First-principles data

Crystal & Space group & Case & Method & Remark & Result & expt. \\
\hline
CuInI4 & C2/m & 4 GPa & r2SCAN+D3(BJ) & doubtful: the gap is so narrow that the bands may be crossed or inverted & calculated smallest direct gap 0.327 eV & - \\
In6WO12 & R-3 & fixed Tl6WO12 cell & GW (G0W0 from HSE06) & - & calculated smallest direct gap 2.924 eV & - \\
C2H6N4Se2 & P21/c & +0.5% isotropic strain within the (001) plane & r2SCAN+D3(BJ) & - & calculated smallest direct gap 1.501 eV & - \\
SrCu2GeSe4 & P3221 & - & DFT-HSE06 & - & calculated smallest direct gap 1.654 eV; median energy of the optical transitions 5.306 eV & - \\
Bi3SbTe6 & R-3m & 2 GPa & DFT-HSE06 & - & calculated smallest direct gap 0.530 eV & - \\
Cd3HgS4 & Amm2 & +0.75% isotropic strain within the (010) plane & DFT-HSE06 & - & calculated smallest direct gap 1.734 eV; median energy of the optical transitions 6.602 eV; energy relative to the unstrained cell 0.661 meV/atom; mean in-plane stress, positive in tension 0.613 GPa & - \\
Sn2S3Se & - & 2D form & DFT (LDA) & - & calculated smallest direct gap 1.094 eV & - \\
MgZnO2 & P3m1 & - & HSE06@PBE & - & calculated smallest direct gap 3.584 eV & MgZnO2 (alloy, P63mc): band gap 4.5 eV (film) \\
cubic PbHfO3 & Pm-3m & - & DFT-PBEsol & - & calculated smallest direct gap 2.393 eV & PbHfO3 (perovskite, Pbam): band gap 3.4 eV (optical measurement) \\
CaS & P63/mmc & - & DFT-HSE06 & - & calculated smallest direct gap 4.029 eV & CaS (Fm-3m): smallest direct gap 5.34 eV \\
RbSrSb & P63/mmc & on the lattice of KSrSb & DFT-HSE06 & - & calculated smallest direct gap 1.308 eV & - \\
Pb2ZnWO6 & I4/m & - & DD-RSH-CAM & - & calculated smallest direct gap 3.940 eV & - \\
InSc2Al4N7 & R3m & - & DFT-HSE06 & - & calculated smallest direct gap 2.686 eV & - \\
Li2SnS2Se & Cmc21 & - & BEEF-vdW & - & calculated smallest direct gap 2.045 eV & - \\
NaNbO3 & P4mm & - & DFT-HSE06 & - & calculated smallest direct gap 4.079 eV & NaNbO3 (Pbcm): smallest direct gap 4.45 eV (295 K, spectroscopic ellipsometry) \\
Ag2TlNbO4 & I-42m & - & GW (G0W0 from PBEsol) & - & calculated smallest direct gap 3.317 eV & - \\
Cs2SrClI3 & Immm & - & DFT-HSE06 & - & calculated smallest direct gap 4.864 eV & - \\
NaClF & I4/mmm & +1.6% biaxial strain in the (110) plane & SCAN0 & - & calculated smallest direct gap 4.750 eV & - \\
Sr3CaZr4O12 & P-42m & - & DFT-HSE06 & - & calculated smallest direct gap 5.355 eV & - \\
Mo3S4Te2 & P3m1 & -1% isotropic strain within the (0001) plane & DFT (LDA) & doubtful: the gap is so narrow that the bands may be crossed or inverted & calculated smallest direct gap 0.515 eV & - \\
SnWO5 & C2 & uniaxial [010] strain of +1% & DFT-r2SCAN & - & calculated smallest direct gap 2.847 eV & - \\
YAlN2 & C2/m & - & DFT (LDA) & - & calculated smallest direct gap 1.450 eV & - \\
C4H6N2Te2Ge & Pmmn & - & CAM-B3LYP+SOC & - & calculated smallest direct gap 6.277 eV & - \\
Mg3HgS2Se2 & R3m & fixed Cd3HgS2Se2 cell & DFT-HSE06 & - & calculated smallest direct gap 1.921 eV & - \\
SnSi2O6 & C222 & (001) in-plane biaxial strain of +2.4%, no out-of-plane cell relaxation & HSE06@PBE & - & calculated smallest direct gap 5.036 eV & - \\
cubic perovskite KNbO3 & - & +3% [001] uniaxial strain, lateral dimensions fixed & DFT-HSE06 & - & calculated smallest direct gap 3.443 eV; median energy of the optical transitions 6.958 eV; energy relative to the unstrained cell 13.71 meV/atom; uniaxial stress, positive in tension 11.19 GPa & - \\
PbSnTe2 & P-1 & - & r2SCAN+rVV10 & - & calculated smallest direct gap 0.674 eV & - \\
Ge2Sn3ZnO6 & P4mm & 0.5 GPa & GW (G0W0 from r2SCAN) & - & calculated smallest direct gap 1.804 eV & - \\
GeSe2 & Fdd2 & -2.4% biaxial strain in the (100) plane & DFT-HSE06 & - & calculated smallest direct gap 2.623 eV & unstrained GeSe2 (P21/c): band gap 2.5 eV (crystalline) \\
IF5 & Cmc21 & (001) in-plane biaxial strain of +3%, no out-of-plane cell relaxation & DD-r2SCANH & - & calculated smallest direct gap 9.858 eV & - \\
C4H8I4Sn & P-421c & +0.5% isotropic strain within the (110) plane & HSE06+D3 & - & calculated smallest direct gap 4.239 eV & - \\
LaPt2As & I-42d & - & DFT-HSE06 & doubtful: the gap is so narrow that the bands may be crossed or inverted & calculated smallest direct gap 0.431 eV & - \\